| formula | symmetry | observed | theory | bulk modulus [GPa] |
|---|---|---|---|---|
| Mn₂O₃ | R-3 | Mn2O3 (Ia-3): bulk modulus = 169.1 GPa (powder, synchrotron X-ray diffraction in a diamond anvil cell) | r2SCAN+U | 194 |
| SrC₂ | P2/c | - | DFT-r2SCAN | 64 |
| Zn₃Cr₃C | Fd-3m | - | DFT-r2SCAN | 139 |
| VTi₄N₄ | I4/m | - | DFT-r2SCAN | 225 |